DFT results

r²SCAN+rVV10 run on MgIn2Se2S2 in Imma finished: volume = 24 Å³/atom
r²SCAN run on GdY7Si8O28 in P2 finished: volume = 13 Å³/atom
r²SCAN+U+rVV10 run on Ni(NO3)2·2H2O in P21/c finished: volume = 9 Å³/atom
r²SCAN run on plumbous oxide in P4/nmm finished: volume = 21 Å³/atom [observed: volume 19.63 Å³/atom (78 K, diffraction)]
r²SCAN run on Ta4Pt2C3 in P-3m1, non-spin-polarized finished: volume = 13 Å³/atom
r²SCAN+rVV10 run on Hg3Cd8TcTe8Se4 in Cm finished: volume = 32 Å³/atom
r²SCAN run on Zn3W3O8 in R3m finished: volume = 11 Å³/atom
r²SCAN run on Cr3Si4 in I4/mmm finished: volume = 12 Å³/atom